DFT results

Calculations on YSc4N5 (space group Immm) with PET-OMAD-S (machine-learned potential) yield a formation energy of -2.0 eV/atom. Calculations on Al4 As1 P3 (space group P-4m2, tetragonal) with PBE yield a formation energy of -0.6 eV/atom. With PBE, we obtain for MgTa2O6 (space group P42/mnm) a formation energy of -2.9 eV/atom. Calculations on Sr2TiPbO6 (space group P4/mmm) with SevenNet-l3i5 (machine-learned potential) yield a formation energy of -2.3 eV/atom. Calculations on Ag1 I1 O6 Sr2 (space group Fm-3m, cubic) with MACE-MPA-0 (machine-learned potential) yield a formation energy of -1.6 eV/atom. With MACE-MPA-0 (machine-learned potential), we obtain for Hf2 N3 V2 (space group R3m, rhombohedral) a formation energy of -1.3 eV/atom. Calculations on NbP (space group P-6m2) with BLYP yield a formation energy of -0.9 eV/atom. With PET-MAD-S 1.6 (machine-learned potential), we obtain for As1 Cu3 P1 (space group Pmm2, orthorhombic) a formation energy of 0.1 eV/atom. With MACE-MPA-0 (machine-learned potential), we obtain for Al1 Ga1 Se3 (space group Cm, monoclinic) a formation energy of -0.6 eV/atom. Calculations on Al2 Cu1 Pt1 (space group P-3m1, trigonal) with PBE (remark: doubtful: it includes the strain energy of another functional's geometry) yield a formation energy of -0.5 eV/atom. With PBEsol, we obtain for O2 Pb1 Se1 Sn1 (space group I4mm, tetragonal) a formation energy of -0.9 eV/atom. With PBE, we obtain for rutile-type palladium(II) fluoride (space group P42/mnm, tetragonal) (remark: doubtful: it includes the strain energy of another functional's geometry) a formation energy of -1.0 eV/atom. As measured, it has a formation enthalpy of -495 kJ/mol (at 298 K, by solution calorimetry). Calculations on Hf1 O2 W1 (space group P-6, hexagonal) with r2SCAN+rVV10 (remark: doubtful: it includes the strain energy of another functional's geometry) yield a formation energy of -1.6 eV/atom. Calculations on TaWMo2Se8 (space group P-6m2) with LDA (remark: doubtful: it includes the strain energy of another functional's geometry) yield a formation energy of -0.7 eV/atom. With PBEsol, we obtain for a two-dimensional crystal of Bi1 Mn1 Sb1 Te4 a formation energy of -0.1 eV/atom. Calculations on WMoAl10 (space group P312) with RPBE+SOC yield a formation energy of -0.2 eV/atom. Calculations on La1 N2 Y1 (space group P4/mmm, tetragonal) with LAK yield a formation energy of -1.6 eV/atom. With PBE, we obtain for Na1 P2 S7 V1 (space group C2, monoclinic) a formation energy of -0.5 eV/atom. Calculations on Au1 Co4 In3 (space group P-6m2, hexagonal) with LDA (remark: doubtful: it includes the strain energy of another functional's geometry) yield a formation energy of 0.4 eV/atom. Calculations on Nb1 Ti1 (space group Cmmm, orthorhombic) with WC yield a formation energy of 0.0 eV/atom. Calculations on Cs3 Nb1 O8 (space group I-42m, tetragonal) with revTPSS yield a formation energy of -1.4 eV/atom. With LDA, we obtain for CdIn2GeO4 (space group P-3m1) (remark: doubtful: it includes the strain energy of another functional's geometry) a formation energy of -1.1 eV/atom. With PBE, we obtain for Cu2V2O7 (copper(II) pyrovanadate) (space group C2/m, monoclinic) a formation energy of -1.7 eV/atom. Calculations on Al1 Lu2 O6 Sc1 (space group R-3, rhombohedral) with PBEsol yield a formation energy of -3.4 eV/atom. With r2SCAN, we obtain for Ru3Ir (space group Pmm2) (remark: doubtful: it includes the strain energy of another functional's geometry) a formation energy of 0.0 eV/atom. Calculations on Au1 In1 (space group P4/mmm, tetragonal) with PBE+D3(BJ) yield a formation energy of -0.1 eV/atom. In experiments on Au1 In1 (phase not stated), the formation enthalpy is -10.8 kcal/mol (298.15 K). Calculations on Ba1 O6 Sr1 Zr2 (space group Pmm2, orthorhombic) with PBE yield a formation energy of -3.3 eV/atom. With LDA, we obtain for double perovskite MgPb2TeO6 (space group Fm-3m, cubic) (remark: doubtful: it includes the strain energy of another functional's geometry) a formation energy of -1.8 eV/atom. Calculations on a two-dimensional crystal of MoSe2 (molybdenum diselenide) with WC yield a formation energy of -0.6 eV/atom. Calculations on Mn1 O8 Pb3 V1 (space group R3m, rhombohedral) with SCAN (remark: doubtful: it includes the strain energy of another functional's geometry) yield a formation energy of -1.8 eV/atom. Calculations on Au1 B8 Fe1 (space group C2/m, monoclinic) with PET-OMat-S (machine-learned potential) yield a formation energy of 0.3 eV/atom. Calculations on Al2 As1 B4 N5 (space group Cm, monoclinic) with rev-vdW-DF2 (remark: doubtful: the cells may differ in a second way, such as a distortion that only some of them made, so their differences needn't come from the stated change) yield a formation energy of -0.7 eV/atom.